PET-OMAD-S (machine-learned potential) predicts that LuMgAlC<sub>2</sub> in P-4m2, #115 has a volume of 14.8 Å³ per atom.
Stillinger-Weber (force field) predicts that ordered Cd<sub>0.25</sub>Hg<sub>0.75</sub>S<sub>0.25</sub>Te<sub>0.75</sub> in Pmm2, #25 ([100] axis strained uniaxially by +2.25%) has a volume of 31.5 Å³ per atom.
PW91 gives HfNiSi in F-43m, #216 (-1.5% equibiaxial strain in (001)) a volume of 15.9 Å³ per atom.
DFT (PBEsol) gives CsRbPtI<sub>6</sub> in F-43m, #216 a volume of 39.2 Å³ per atom.
PET-OMat-S (machine-learned potential) predicts that SrCu<sub>2</sub>O<sub>2</sub> in I4<sub>1</sub>/amd, #141 (+2% equibiaxial strain in (110)) has a volume of 15.2 Å³ per atom.
DFT (r2SCAN) predicts that Ba2BiTaO6 in I4/m (-1.2% uniaxial strain along [001]) has a volume of 15.7 Å³ per atom.
DFT (r2SCAN) gives wurtzite AlSb in P6<sub>3</sub>mc, #186 (+0.8% equibiaxial strain in (0001)) a volume of 29.9 Å³ per atom. Experiment gives unstrained AlSb (F-43m) a volume of 28.86 Å³/atom (diffraction).
DFT (PBEsol) predicts that cubic KSnI<sub>3</sub> (pressure: 4 GPa) has a volume of 39.4 Å³ per atom.
LAK gives Cd<sub>3</sub>In in R-3m, #166 a volume of 25.4 Å³ per atom.
DFT (PBE) predicts that Mn<sub>2</sub>PI in Cm, #8 ([100] axis strained uniaxially by -1%) has a volume of 20.3 Å³ per atom.
optB88-vdW gives HfZr3Se8 in P-3m1 a volume of 25.8 Å³ per atom.
DFT (PBEsol) predicts that YGaN<sub>2</sub> in P-4m2, #115 has a volume of 14.4 Å³ per atom.
PET-MAD-S 1.6 (machine-learned potential) gives ordered W<sub>0.5</sub>Mo<sub>0.5</sub>O<sub>3</sub> in P4mm, #99 a volume of 14.1 Å³ per atom.
PBE+D3(BJ) gives ordered WS<sub>0.25</sub>Se<sub>1.75</sub> in P3m1, #156 (+1.2% equibiaxial strain in (0001)) a volume of 19.9 Å³ per atom.
DFT-LDA predicts that CaGaAlTe4 in I222 has a volume of 29.5 Å³ per atom.
DFT (PBEsol) predicts that HfSiO<sub>4</sub> in F-43m, #216 has a volume of 22.9 Å³ per atom. In experiments on HfSiO4 (I41/amd), the volume is 10.73 Å³/atom (diffraction).
PET-OMat-S (machine-learned potential) predicts that ordered NiGe<sub>0.25</sub>Si<sub>0.75</sub> in Pm, #6 (pressure: 4 GPa) has a volume of 12.2 Å³ per atom.
PET-OMat-S (machine-learned potential) predicts that CsCl-type DyZn has a volume of 22.7 Å³ per atom.
PET-MAD-S 1.6 (machine-learned potential) predicts that ordered Sn<sub>0.5</sub>Si<sub>0.5</sub>O<sub>2</sub> in Pmma, #51 (pressure: 4.5 GPa) has a volume of 21.2 Å³ per atom.
DFT (PBE) gives Mg<sub>10</sub>InPb in P-62m, #189 a volume of 23.7 Å³ per atom.
PET-OMat-S (machine-learned potential) predicts that ZrAl<sub>2</sub>Sn in Pmm2, #25 ([100] axis strained uniaxially by +2%) has a volume of 20.6 Å³ per atom.
PET-MAD-S 1.6 (machine-learned potential) predicts that rocksalt ScAs in Fm-3m, #225 has a volume of 20.6 Å³ per atom. In experiments on ScAs (Fm-3m), the volume is 20.39 Å³/atom (diffraction).
DFT (PBEsol) gives Si<sub>3</sub>C in P3m1, #156 (+0.8% equibiaxial strain in (0001)) a volume of 15.0 Å³ per atom.
DFT (PBE) gives NbWO5 in I4mm a volume of 18.7 Å³ per atom.